tetragonal ScTiMn2 [#123] | DFT (r2SCAN) (remark: doubtful) | formation energy from the elements: -0.10 eV/atom
RhIn3 [P42/mnm] | DFT (r2SCAN) | formation energy from the elements: -0.38 eV/atom
cubic LiNi3C [#221] | AM05 (remark: doubtful: it includes the strain energy of another functional's geometry) | formation energy from the elements: -0.05 eV/atom
Nb6FeRh [Pm-3] | PET-OMat-S (machine-learned potential) | formation energy from the elements: -0.14 eV/atom
RuRh3Co2 [P3m1] | DFT (LDA) (remark: doubtful: it includes the strain energy of another functional's geometry) | formation energy from the elements: 0.12 eV/atom
hexagonal SrPtPb [#194] | WC (remark: doubtful: it includes the strain energy of another functional's geometry) | formation energy from the elements: -0.60 eV/atom
monoclinic Sn2CrTe6 [#12] | vdW-DF (remark: doubtful: it includes the strain energy of another functional's geometry) | formation energy from the elements: -0.10 eV/atom
monoclinic SrGaTaO5 [#15] | DFT-PBEsol | formation energy from the elements: -2.78 eV/atom
Hf3TiFe2 [Amm2] | BLYP (remark: doubtful: it includes the strain energy of another functional's geometry) | formation energy from the elements: -0.09 eV/atom
monoclinic Na2Au2SeS5 [#5] | hybrid DFT (HSE06) | formation energy from the elements: -0.39 eV/atom
orthorhombic MgGaB4 [#71] | MS2 (remark: doubtful: it includes the strain energy of another functional's geometry) | formation energy from the elements: 0.04 eV/atom
monoclinic Pt3Si4 [#12] | RPA@r2SCAN (remark: doubtful: it includes the strain energy of another functional's geometry) | formation energy from the elements: -0.45 eV/atom
rhombohedral RbSbTe2 [#160] | WC (remark: doubtful: it includes the strain energy of another functional's geometry) | formation energy from the elements: -0.49 eV/atom
orthorhombic BaZn [#62] | AM05 (remark: doubtful: it includes the strain energy of another functional's geometry) | formation energy from the elements: -0.11 eV/atom
triclinic C6F8O4 [#2] | r2SCAN+D3(BJ) | formation energy from the elements: -1.39 eV/atom
tetragonal CaTaN2 [#141] | DFT-PBEsol | formation energy from the elements: -1.21 eV/atom [measured: CaTaN2 (R-3m): formation enthalpy -643.7 kJ/mol, or -1.668 eV/atom (powder, high-temperature oxide melt drop solution calorimetry)]
orthorhombic Ru3CuAl4 [#65] | PET-OMat-S (machine-learned potential) | formation energy from the elements: -0.63 eV/atom
La4AuAg2Ga [R-3m] | DFT (r2SCAN) | formation energy from the elements: -0.52 eV/atom
orthorhombic Y2NiPdGa [#44] | DFT (r2SCAN) | formation energy from the elements: -0.75 eV/atom
monoclinic CsK2Ag3C6 [#12] | hybrid DFT (HSE06) | formation energy from the elements: 0.34 eV/atom
monoclinic Ag2AlInO4 [#10] | DFT (r2SCAN) | formation energy from the elements: -1.66 eV/atom
Hg2Cd3Se4Te [Imm2] | DFT (r2SCAN) | formation energy from the elements: -0.51 eV/atom
tetragonal K4TaNb3N8 [#81] | DFT (LDA) (remark: doubtful: it includes the strain energy of another functional's geometry) | formation energy from the elements: -1.08 eV/atom
triclinic C30H12S4 [#2] | rVV10 | formation energy from the elements: -0.02 eV/atom
orthorhombic Rb2AgP [#63] | DFT-PBEsol | formation energy from the elements: -0.31 eV/atom
BaBiPS4 [C2/m] | PET-OMAD-S (machine-learned potential) | formation energy from the elements: -0.80 eV/atom
trigonal HgSiS [#156] | TM (remark: doubtful: it includes the strain energy of another functional's geometry) | formation energy from the elements: -0.08 eV/atom
orthorhombic SnGe11 [#21] | MS-PBEl (remark: doubtful: it includes the strain energy of another functional's geometry) | formation energy from the elements: 0.02 eV/atom
trigonal NaMgSbI6 [#149] | DFT-PBEsol | formation energy from the elements: -0.97 eV/atom
cubic TaCoNiPt [#216] | hybrid DFT (HSE06) | formation energy from the elements: -0.09 eV/atom
tetragonal Hf4CO [#109] | hybrid DFT (HSE06) | formation energy from the elements: -1.24 eV/atom
rhombohedral Mn2Ni3 [#166] | PET-OMat-S (machine-learned potential) | formation energy from the elements: 0.00 eV/atom